Computed values

Ag2CdSiS2Se2 (C2); PBEsol; volume per atom: 23.1 Å^3/atom
V2CSb (P6_3/mmc), (0001) biaxial strain, ε = +3%; HISS+SOC; density of electronic states g(E) within roughly 0.2 eV on either side of the Fermi level: 0.467 states/eV per atom
PbSiC3 (R3m), using the GeSiC3 cell parameters; r²SCAN+rVV10; density of electronic states g(E) within roughly 0.2 eV on either side of the Fermi level: 0.159 states/eV per atom
HfMo3S6Te2 (P3m1); r²SCAN+D3(BJ); ΔEf: -0.95 eV per atom
LaAgOSe (P4/nmm); DSH; computed electronic band gap: 2.61 eV
Cs3KAg2As2 (Pm), using the Cs3KAg2P2 cell parameters; PBEsol; harmonic mean of the directional hole effective masses: 1.542 mₑ; G_Hill: 9.32 GPa; isotropic Young's modulus in the Voigt–Reuss–Hill (VRH) scheme: 24.83 GPa; Hill-averaged Poisson ratio: 0.333; longitudinal sound velocity vl (polycrystalline): 2.668 km s⁻¹
Nb7Ni (R-3m); PBEsol; elastic constant C33: 257.3 GPa; elastic constant C44: 57.67 GPa; Hill-averaged Poisson ratio: 0.369; longitudinal sound velocity vl (polycrystalline): 5.388 km s⁻¹; polycrystalline shear wave velocity: 2.458 km s⁻¹; Debye characteristic temperature from elastic data: 322.9 K
Ba3MnO4 (R-3c); PBEsol; magnetic moment: 0.38 μB/atom
CoPt3Fe4 (C2/m); SevenNet-l3i5 (machine-learned potential); bulk elastic modulus: 203 GPa
KNbO3 (P4mm); PBEsol; electron band mass: 0.39 mₑ
TaMn4Au (F-43m); TM; magnetic moment: 0.35 μB/atom
CrB3 (R-3m); TM; density of electronic states g(E) within roughly 0.2 eV on either side of the Fermi level: 0.163 states/eV per atom
Pt4Ni5 (I4/mmm); PBEsol; density of electronic states g(E) within roughly 0.2 eV on either side of the Fermi level: 1.672 states/eV per atom; near-EF spin polarization: -50.98 %; largest local magnetic moment (spin contribution): 0.731 μB
UPd2Ga2 (I4/mmm); HSE06; density of electronic states g(E) within roughly 0.4 eV on either side of the Fermi level: 0.412 states/eV per atom; largest local magnetic moment (spin contribution): 2.829 μB
CsBrF2 (R-3m); HSE06; computed direct band gap: 4.988 eV
Fe2Pd3Au (P4/mmm), without spin polarization; PBEsol; volume per atom: 13.5 Å^3/atom
TaRh (Pmma); HSEsol+SOC; computed electronic band gap: 0.00 eV; vs expt.: TaRh (phase not stated): band gap = 0 eV (a metal, no gap)
GaAl4P2As3 (I-4m2); r2SCAN; volume per atom: 21.8 Å^3/atom
BaGe5 (P6/mmm); PBEsol; volume per atom: 22.0 Å^3/atom; vs expt.: BaGe5 (Imma): volume = 23.24 Å³/atom (293 K, diffraction)
PbTiO3 (P2_1/m); B1WC; computed direct band gap: 4.243 eV
Ti6ZnSn (P4/mmm), (001) biaxial strain, ε = +0.75%; r2SCAN; volume per atom: 17.1 Å^3/atom
MgPt5Pd2 (I4/mmm); HSE06; ΔEf: -0.40 eV per atom
VCu2 (Immm); PET-OMat-S (machine-learned potential); bulk elastic modulus: 160 GPa
CoGe2 (C2/m); HSE06; ΔEf: 0.10 eV per atom